When the (0001) surface of lutetium trifluoride (LuF3) (P-3c1) (3.4 Å film) is calculated with DFT (PBEsol), the surface energy is 0.47 J/m². When a slab cut parallel to the (11-20) plane of molybdenum phosphide (MoP) (about 10 Å thick) is calculated with DFT (PBE), the lattice parameter a is 3.194 Å, the b-axis lattice constant is 5.619 Å, the average nearest-neighbor distance is 2.427 Å and the out-of-plane distance between the outermost atoms is 8.392 Å. When orthorhombic germanium monosulfide (Pnma) is calculated with vdW-DF-C09, the orientationally averaged effective hole mass (harmonic average) is 0.366 m0. In experiments on GeS (Pnma), the hole mass is 2.44 m_e (orthorhombic layered, along c, 77 K, ARPES). When a neutral S antisite on the W site (next to 6 S) in WSSe (P-6m2) (24-atom cell, from the pure elements) is calculated with DFT (PBE) (remark: doubtful: it includes the strain energy of another functional's geometry), the formation enthalpy is 5.67 eV. When the (11-20) surface of InAl2P3 (P3m1) (7.9 Å film) is calculated with HSEsol, the conduction band minimum below the vacuum level is 4.06 eV. When titanium orthosilicate (TiSiO4) (C2) is calculated with DFT (PBE), the ΔE_f is -2.84 eV/atom. We ran DFT-LDA on ZrTiGe2 (R-3m) and found that its average DOS within approximately ±0.2 eV of the Fermi level is 0.283 states/eV per atom and its ⟨v_F⟩ is 3.649 10⁵ m/s. When the (11-20) surface of HfMoN2 (P-6m2) (8.9 Å film) is calculated with BLYP, the work function φ is 3.33 eV. When a sheet of Bi3Sb3Se3Te2S4 is calculated with r2SCAN meta-GGA (remark: doubtful: it includes the strain energy of another functional's geometry), the ΔE_mix vs. isostructural 2D BiSbSeTe2 and 2D BiSbSeS2 is 1.377 meV/atom. When Ta substituting for Nb in NbS (P-6m2) (25% Ta) is calculated with SCAN, the average DOS within approximately ±0.4 eV of the Fermi level is 0.568 states/eV per atom. We ran DFT (PBE) on the (11-20) surface of Na2PdC2 (P-3m1) (8.9 Å film) and found that its ionisation energy is 3.73 eV. When a slab cut parallel to the (110) plane of PtAgCuZn (about 9 Å thick (on the ordered crystal's own axes), with Cd for the outermost Ag) is calculated with r2SCAN meta-GGA (remark: doubtful), the average DOS within approximately ±0.2 eV of the Fermi level is 0.390 states/eV per atom.